DFT results

Q: What does vdW-DF3-opt2 give for ε-InSe (P-6m2)?
A: The V/N is 29.6 Å³ per atom.

Task: estimate the SevenNet-l3i5 (machine-learned potential) result for MnFe6Ge6 (P6/mmm) (+2% uniaxial strain along [11-20]).
Answer: V/N 13.6 Å³ per atom

Task: estimate the PBEsol result for OsGaO4 (osmium gallium oxide) (P21/c, no. 14).
Answer: V/N 10.4 Å³ per atom

Q: What does HSE06 give for TaMnIrRh (I-4m2) (remark: doubtful: it relaxed to a cell whose proportions differ from the given one's by over 8%)?
A: The V/N is 15.1 Å³ per atom.

Q: What does r2SCAN give for MgCd2HgS4 (magnesium cadmium mercury sulfide) (P3m1, no. 156)?
A: The V/N is 24.9 Å³ per atom.

Task: estimate the r2SCAN+D4 result for C3H12GaN (R3m) (at 2 GPa).
Answer: V/N 8.1 Å³ per atom
Measurements on C3H12GaN (R3m) at ambient pressure find a volume of 9.78 Å³/atom (150 K, diffraction).

Q: What does PBEsol give for AgScInAl (Pmmm) (+1.5% uniaxial strain along [010])?
A: The V/N is 19.0 Å³ per atom.

Task: estimate the r2SCAN result for V3Cr3RhGa intermetallic (R3, no. 146) (remark: doubtful: a missing or small moment may come from starting with too little spin, or none).
Answer: V/N 12.7 Å³ per atom